Computed values

r2SCAN run on zinc metasilicate in Amm2 finished: energy of formation = -2.41 eV per atom [measured: ZnSiO3 (phase not stated): formation enthalpy -1263 kJ/mol, or -2.6171 eV/atom (298 K)]
PET-OMat-S (machine-learned potential) run on YCu2Al3 in P6/mmm (remark: without LO-TO splitting) finished: top optical phonon = 437 cm⁻¹
HSE06 run on CaGe2O5 in P-1, -2% biaxial strain in the (100) plane finished: lattice constant a = 5.492 Å, lattice constant b = 5.409 Å, lattice constant c = 6.766 Å, density = 4.960 g/cm³, mean distance to the nearest neighbour = 1.822 Å, shortest distance from Ge to its first shell of neighbours = 1.736 Å [measured: CaGe2O5 (P-1): c = 6.862 Å (powder X-ray diffraction, on the paper's own axes); unstrained CaGe2O5 (phase not stated): density 4.86 g/cm³]
HSE06 run on NbRuZr in I4mm finished: elastic constant C13 = 127.3 GPa, elastic constant C33 = 291.1 GPa, elastic constant C44 = 103.0 GPa, Poisson's ratio (Hill average) = 0.279, longitudinal speed of sound in a polycrystal = 6.020 km/s, transverse speed of sound in a polycrystal = 3.334 km/s